Calculated properties

- magnesium indium selenide MgIn2Se4 (I-4): r2SCAN+rVV10 average volume per atom 28.1 Å³ per atom
- Bi2MoO6 (Aea2): r2SCAN+rVV10 average volume per atom 13.7 Å³ per atom [observed: Bi2MoO6 (Pca21): volume = 13.59 Å³/atom (diffraction)]